{"formula": "rutile chromium dioxide", "sg": "P42/mnm, no. 136", "case": "(100)-oriented surface, 11.0 Å film", "xc": "PBEsol", "net moment [μB/atom]": 0.67}
{"formula": "CoFe", "sg": "P21/m", "expt.": "CoFe (ordered CsCl type, Pm-3m): saturation moment per atom 2.5 μB (298 K, atomically ordered, approximate value)", "xc": "PBE", "net moment [μB/atom]": 2.22}
{"formula": "CoPd", "sg": "P-6m2", "case": "(11-20) surface, 5.3 Å film", "xc": "PBE", "net moment [μB/atom]": 1.12}
{"formula": "CdCl2-type nickel iodide", "sg": "R-3m, no. 166", "case": "two-dimensional (2D) nanosheet, 4 layers", "xc": "PBE+D3(BJ)", "remark": "not the ground state", "net moment [μB/atom]": 0.67}
{"formula": "D019 Fe3Ga", "sg": "P63/mmc", "case": "(0001) surface, 8.2 Å film", "xc": "PBEsol", "net moment [μB/atom]": 1.74}
{"formula": "Mn2FeO6", "sg": "Cmce", "case": "sheet, 1 layer", "xc": "LDA", "remark": "not the ground state", "net moment [μB/atom]": 0.89}
{"formula": "CdMn2Si", "sg": "P4/mmm, no. 123", "xc": "PBEsol", "net moment [μB/atom]": 1.11}
{"formula": "Co3Mo", "sg": "Pm-3m, no. 221", "xc": "PBEsol", "net moment [μB/atom]": 0.12}
{"formula": "GeCrTe3", "sg": "R-3, no. 148", "case": "two-dimensional (2D) nanosheet, 1 layer", "xc": "r2SCAN", "net moment [μB/atom]": 0.60}
{"formula": "Bh PtCo", "case": "(11-20)-oriented surface, 6.7 Å film", "xc": "PBE", "net moment [μB/atom]": 1.16}
{"formula": "rhombohedral bismuth ferrite", "expt.": "BiFeO3 (perovskite): saturation moment per atom 0.01 μB (in a saturating field, 5 K, weak ferromagnetism of canted antiferromagnet, epitaxial film, SQUID magnetometry)", "xc": "PBEsol", "remark": "not the ground state", "net moment [μB/atom]": 0.87}
{"formula": "γ′-Co3Ti", "xc": "PBE", "net moment [μB/atom]": 0.54}
{"formula": "Mn2P2SeS5", "case": "two-dimensional (2D) nanosheet", "xc": "PBE", "remark": "not the ground state", "net moment [μB/atom]": 0.95}
{"formula": "CuNi", "case": "film, in (001) orientation,, about 8 Å thick ({311} on the underlying cubic axes), with Mn for the outermost Cu", "xc": "LDA", "net moment [μB/atom]": 0.98}
{"formula": "CrNbSe4", "case": "sheet", "xc": "PW91", "net moment [μB/atom]": 0.41}
{"formula": "C38-type manganese aluminum germanide", "case": "(100)-oriented surface, 3.8 Å film", "xc": "PBE", "net moment [μB/atom]": 1.00}
{"formula": "PdCo4", "sg": "Immm, no. 71", "case": "(010)-oriented surface, 7.1 Å film", "xc": "PW91", "net moment [μB/atom]": 1.51}
{"formula": "CrNaSSe", "sg": "R3m, no. 160", "case": "(11-20)-oriented surface, 7.4 Å film", "xc": "LDA", "net moment [μB/atom]": 0.75}
{"formula": "hcp nickel", "case": "(0001)-oriented surface, 10.0 Å film", "xc": "r2SCAN", "net moment [μB/atom]": 0.72}
{"formula": "MnZnO2", "sg": "P-6m2", "xc": "WC", "remark": "not the ground state", "net moment [μB/atom]": 1.23}
{"formula": "R-manganese dioxide", "xc": "PBE+U", "remark": "not the ground state", "net moment [μB/atom]": 1.00}
{"formula": "MnCd2S3", "sg": "Imm2, no. 44", "case": "(010)-oriented surface, 12.1 Å film", "xc": "PBEsol", "net moment [μB/atom]": 0.83}
{"formula": "A-type gadolinium oxide", "case": "(0001)-oriented surface, 17.5 Å film", "xc": "PBEsol", "net moment [μB/atom]": 2.80}
{"formula": "MnLaSi2", "sg": "Cmcm, no. 63", "expt.": "saturation moment per atom 0.45 μB (powder, 4.2 K, magnetisation extrapolated to infinite field)", "xc": "BLYP", "net moment [μB/atom]": 0.45}
{"formula": "cobalt", "case": "film, in (0001) orientation,, about 14 Å thick, with Fe for the outermost Co", "xc": "PBE", "net moment [μB/atom]": 1.93}
{"formula": "Ni3CoZr2Si4", "sg": "C222, no. 21", "xc": "r2SCAN", "net moment [μB/atom]": 0.14}
{"formula": "VTiO4", "sg": "I-4m2, no. 119", "case": "(100)-oriented surface, 3.8 Å film", "xc": "r2SCAN", "net moment [μB/atom]": 0.17}
{"formula": "iron diantimonide", "case": "film, in (001) orientation,, about 8 Å thick, with Ni for the outermost Fe", "xc": "PBE", "net moment [μB/atom]": 0.25}
{"formula": "PdCoMn2", "sg": "P4/mmm, no. 123", "xc": "r2SCAN", "net moment [μB/atom]": 2.31}
{"formula": "ferrous chloride", "sg": "R-3m, no. 166", "expt.": "saturation moment per atom 1.467 μB (single crystal, in a saturating field, 4.2 K, saturation magnetisation above the metamagnetic transition)", "xc": "r2SCAN", "net moment [μB/atom]": 1.33}
{"formula": "Cu2NiCo", "sg": "Pmmm, no. 47", "case": "(110)-oriented surface, 4.1 Å film", "xc": "r2SCAN", "net moment [μB/atom]": 0.64}
{"formula": "samarium monotelluride", "sg": "P63/mmc, no. 194", "case": "(10-10)-oriented surface, 7.6 Å film", "xc": "LDA", "net moment [μB/atom]": 3.00}